Calculated properties

vdW-DF-cx gives PbZrO4 (No. 65) an atomic volume of 13.8 A^3/atom.
HSE03 gives Pb7Pd5 (No. 107) an atomic volume of 23.2 A^3/atom.
HSE gives AlCuAgIr (No. 216) (using the IrPdCuAl cell parameters) (remark: without LO-TO splitting) an ω_max(Γ) of 306 cm-1.
r²SCAN predicts that PbCd5Se6 (C2/m) has a ΔHf of -0.67 eV atom⁻¹.
PET-OMat-S (machine-learned potential) predicts that AuPtNb2 (No. 123) has a ΔHf of -0.35 eV atom⁻¹.
HSE06+D3(BJ) predicts that BeSe (No. 164) (remark: doubtful: it includes the strain energy of another functional's geometry) has a ΔHf of -0.81 eV atom⁻¹.
GGA-PBEsol gives ordered InAs0.8Sb0.2 (No. 160) (under an applied pressure of 1.5 GPa) a computed band-gap energy of 0.00 eV.
GGA-PBEsol gives Al2CdSeTe3 (No. 1) (uniaxial [010] strain of +3%, laterally clamped) (remark: without LO-TO splitting) an ω_max(Γ) of 338 cm-1.
GGA-PBEsol predicts that Fe2Sb2O7 (No. 12) (remark: not the ground state) has a ΔHf of -1.09 eV atom⁻¹.
In experiments on unstrained PtTe2 (P-3m1), the volume is 24.43 Å³/atom (diffraction). HSE predicts that PtTe2 (No. 164) (under uniaxial strain of +1% in the [11-20] direction) has an atomic volume of 25.2 A^3/atom.
GGA-PBEsol predicts that ordered W0.5Mo0.5Rh (No. 123) has a ΔHf of -0.20 eV atom⁻¹.
HSE predicts that Zn4BeSeTe4 (No. 44) (+1.5% biaxial strain in (100), no Poisson relaxation) has a computed band-gap energy of 2.22 eV.
SevenNet-0 (machine-learned potential) gives Co2FeSn3 (Cmmm) (remark: not the ground state) a Hill-averaged shear modulus GH of 38.97 GPa, an E_VRH of 105.5 GPa, a Poisson's ratio νH in the Hill approximation of 0.354, a longitudinal sound speed in the polycrystalline material of 4.522 km/s, a polycrystalline transverse sound velocity of 2.150 km/s and a Debye temperature ΘD from the average sound velocity of 277.9 K.
MACE-MPA-0 (machine-learned potential) gives SnMgNa2Se4 (No. 82) (remark: doubtful: it relaxed to a cell whose proportions differ from the given one's by over 8%; without LO-TO splitting) an ω_max(Γ) of 257 cm-1.
AM05 predicts that ordered Mg0.5Hg0.5S (No. 122) has a CBM effective mass of 0.17 m_e.
HISS gives CdPbBr2I2 (No. 12) (shear strain of +1.12% between the [010] and [001] directions) a computed minimum direct band gap of 4.011 eV.
PET-OMAD-S (machine-learned potential) predicts that InSc2N3 (No. 47) has a ΔHf of -1.30 eV atom⁻¹.
rVV10 gives Sb2SSeTe (P21/m) (+3% biaxial strain in the (010) plane) a lowest optical phonon frequency at Γ (imaginary shown as negative) of 36.47 cm-1.
GGA-PBEsol gives NiRhCo2La2 (No. 12) an enthalpy of mixing ΔH_mix from the R-3m end members La2Rh3Ni and La2Co3Ni of 0.190 meV per atom, a Poisson's ratio νH in the Hill approximation of 0.383, a longitudinal sound speed in the polycrystalline material of 4.148 km/s, a polycrystalline transverse sound velocity of 1.803 km/s and a Debye temperature ΘD from the average sound velocity of 239.9 K.
GGA-PBEsol gives L12 PtNi3 (Pm-3m) (-2% biaxial strain in the (110) plane) (remark: without LO-TO splitting) an ω_max(Γ) of 290 cm-1.
DD-r2SCANH+SOC gives ordered AlOI0.75Br0.25 (No. 8) a computed minimum direct band gap of 3.661 eV.
PET-OMAD-S (machine-learned potential) gives MoNbW8 (No. 2) (-3% isotropic strain within the (001) plane) an atomic volume of 15.4 A^3/atom.
HSE gives ordered Ga0.5Al0.5N (No. 123) (under an applied pressure of 6 GPa) a computed minimum direct band gap of 3.951 eV.
r2SCAN+D3(BJ) gives Bi2CaS4 (No. 166) a CBM effective mass of 0.31 m_e.